Crystal, Space group, Case, Functional, K_0 [GPa], experimental value
Ba, Im-3m, -, WC, 9, bulk modulus 10.3 GPa (bcc)
bcc Nb, -, under 2 GPa pressure, PET-MAD-S 1.6 (machine-learned potential), 111, "Nb (bcc, Im-3m) at ambient pressure: bulk modulus 169 GPa"